Compound & Space group & Functional & Bandgap calculated with spin–orbit coupling (SOC) [eV] & experiment \\
\hline
TaTe2 & Pnma & HSE & 0.00 & TaTe2 (C2/m): band gap = 0 eV (metallic, no gap) \\
Ta$_{3}$AsTe$_{3}$ & P6$_{3}$/m & HSE & 0.00 & - \\
Au2InTe3 & Cc & HSE & 0.00 & - \\
HfTiZn4 & Pmmm & r²SCAN & 0.00 & - \\
CaLa2Au & Cmcm & r²SCAN & 0.00 & - \\
intermetallic ZrRhIrGa & I$\bar{4}$m2 & r²SCAN & 0.00 & - \\
intermetallic Y$_{2}$Ir$_{4}$CuGa$_{3}$ & P$\bar{4}$m2 & r²SCAN & 0.00 & - \\
intermetallic MnPdAu$_{2}$ & P4/mmm & r²SCAN & 0.00 & - \\